Calculated properties

crystal & space group & system & functional & remark & result & measured \\
\hline
Al2PAs & C2 & - & DFT-PBE & without LO-TO splitting & highest-frequency Γ mode without LO–TO splitting 423 cm^-1 & - \\
CdZn3S3Se & Cm & +0.8% biaxial strain in the (001) plane & DFT (r2SCAN) & without LO-TO splitting & highest-frequency Γ mode without LO–TO splitting 320 cm^-1 & - \\
Sr3HfVO7 & I4mm & - & DFT-PBEsol & - & crystal density 6.234 g/cm^3; mean nearest-neighbor separation 2.107 angstrom; lattice parameter along the a axis 3.978 angstrom; c lattice constant 20.34 angstrom; average of the 6 shortest interatomic distances from the V site 1.958 angstrom & - \\
MgHg3S2Te2 & P3m1 & - & PBE0 & - & calculated E$_g$ (direct) 0.662 eV & - \\
CaGa4O7 & C2/c & -2% biaxial strain in the (001) plane & DFT-PBE & doubtful & hole effective mass (harmonic mean over directions) 1.840 mₑ & - \\
InAu$_3$ & No. 164 & - & PET-MAD-S 1.6 (machine-learned potential) & doubtful: it relaxed to a cell whose proportions differ from the given one's by over 8% & mean atomic volume 19.5 Å3/atom & InAu3 (Pmmn): volume = 17.98 Å³/atom (diffraction) \\
AlBiO$_3$ & No. 167 & at a pressure of 2 GPa & PET-MAD-S 1.6 (machine-learned potential) & - & mean atomic volume 10.6 Å3/atom & - \\
α-Bi & - & - & DFT-PBEsol & doubtful: the k-mesh, or the interpolation on it, may be too coarse & electronic DOS in a window of about ±0.2 eV centered on the Fermi energy 0.046 states/eV per atom & - \\
Ag$_3$Cr$_2$Ti$_4$O$_{13}$ & No. 12 & - & PBE+U & - & maximum atom-resolved spin moment 2.780 Bohr magnetons & - \\
FeRuNb$_2$ & No. 123 & - & MACE-MPA-0 (machine-learned potential) & - & ΔE$_f$ -0.14 eV per atom & - \\
ordered Ge$_{0.5}$Sn$_{0.5}$SSe & - & 2D slab, ε$_{biax}$ = +2.4% in plane & PBE+D3(BJ) & - & ionization potential (IP) 6.02 eV & - \\
PbTaSe$_2$ & No. 187 & - & DFT (r2SCAN) & - & electronic DOS in a window of about ±0.2 eV centered on the Fermi energy 0.392 states/eV per atom; average v$_F$ 5.521 10⁵ m/s & - \\